Computed values

According to r²SCAN, Ca$_{5}$GaSi$_{2}$ [I4/mcm] has a mean atomic volume of 27.8 A^3/atom. According to r²SCAN, RbEu$_{3}$F$_{10}$ [Fm$\bar{3}$m] has a mean atomic volume of 14.9 A^3/atom. As measured, RbEu3F10 (Fm-3m) has a volume of 14.83 Å³/atom (diffraction). At the r2SCAN+rVV10 level, Tl$_{3}$BiBr$_{6}$ [P2$_{1}$/c] shows a mean atomic volume of 34.8 A^3/atom. At the r2SCAN+rVV10 level, CsYbGaS$_{3}$ [Cmcm] shows a mean atomic volume of 27.3 A^3/atom. According to r²SCAN, LaPO [Cmcm] has a mean atomic volume of 19.0 A^3/atom. At the r²SCAN level, NaSrPt$_{6}$B$_{2}$ [P6/mmm] shows a mean atomic volume of 15.4 A^3/atom. At the r²SCAN level, Co2Ni5Pd4 [C2/m] shows a mean atomic volume of 12.3 A^3/atom. According to r2SCAN+rVV10, K3ErSc2Te6 [C2/m] has a mean atomic volume of 32.7 A^3/atom.